Simulation summary

Calculations on the (100) surface plane of ordered PbS0.5Se0.5 (Pmn2_1) (d_slab = 4.3 Å) with GGA-PBEsol yield a calculated bandgap energy of 1.6 eV. Experimentally, bulk PbS0.5Se0.5 (alloy, Fm-3m) has a band gap of 0.33 eV (300 K).
Calculations on Cs2PbSnI6 (Pmc21) with GGA-PBE yield a calculated bandgap energy of 2.2 eV. As measured, Cs2PbSnI6 (alloy, Pnma) has a band gap of 1.35 eV (film, optical absorption onset).
Calculations on the (010) surface plane of InGa2As3 (Cmc2_1) (d_slab = 10.6 Å) with HSE06@PBE yield a calculated bandgap energy of 1.4 eV.
With PBE+D3(BJ), we obtain for an atomically thin sheet of 3R-tungsten(IV) sulfide (3-layer-thick film) a calculated bandgap energy of 1.2 eV. As measured, WS2 (R3m) has an optical gap of 2.0 eV (nanostructure, 1 layer, 295 K, photoluminescence).
With HSE06@PBE, we obtain for the (100) surface of Cd2SSe (Pmn21) (8.3 Å film) a calculated bandgap energy of 2.6 eV.
With HSE06@PBE, we obtain for the (10-10) surface plane of wurtzite cadmium(II) selenide (d_slab = 18.7 Å) a calculated bandgap energy of 1.7 eV. In experiments on bulk CdSe (hexagonal, P63mc), the band gap is 1.74 eV.
With HSE06@PBE, we obtain for chalcopyrite cadmium silicon diarsenide a calculated bandgap energy of 1.0 eV. Measurements on it find a band gap of 1.6 eV.
With r²SCAN, we obtain for ordered Sn0.5Ge0.5O2 (I-4m2) a calculated bandgap energy of 2.0 eV.
Calculations on aluminium (R-3m) with r2SCAN+D4 yield a calculated bandgap energy of 0.0 eV. Experiment gives Al (phase not stated) a band gap of 0 eV (a metal, no gap).
Calculations on Y2CoAgSb2 (R3m) with GGA-PBEsol yield a calculated bandgap energy of 0.4 eV.
With HSE06@PBE, we obtain for NaTlGa2Te4 (I422) a calculated bandgap energy of 1.4 eV.
Calculations on the (111) surface plane of Al3Co (Pm-3m) (d_slab = 6.5 Å) with DFT-LDA yield a calculated bandgap energy of 0.0 eV.
With r2SCANh, we obtain for a sheet of B6P5N a calculated bandgap energy of 1.9 eV.
Calculations on Y7ScIn4N12 (I4/mmm) with HSEsol yield a calculated bandgap energy of 1.0 eV.
Calculations on the (100) surface plane of Fe2ZrSi2 (I4/mmm) (d_slab = 5.7 Å) with GGA-PBE (remark: doubtful) yield a calculated bandgap energy of 0.0 eV.
Calculations on WSTe (R3m) with r2SCAN+D3(BJ)-ATM yield a calculated bandgap energy of 0.8 eV.